Simulation summary

As measured, unstrained SiC (R3m) has a volume of 10.33 Å³/atom (diffraction). We ran r²SCAN on 4H-silicon carbide ((10-10) biaxial strain, ε = -1%) and found that its mean atomic volume is 10 A^3/atom.
We ran SevenNet-0+D3(BJ) (machine-learned potential) on Ag2CsF3 (Immm, no. 71) and found that its mean atomic volume is 19 A^3/atom.
We ran PET-MAD-S 1.6 (machine-learned potential) on Ti3IrRhIn3 (P-6) and found that its mean atomic volume is 18 A^3/atom.
We ran TM on Os2Se5 (C2/m, no. 12) and found that its mean atomic volume is 23 A^3/atom.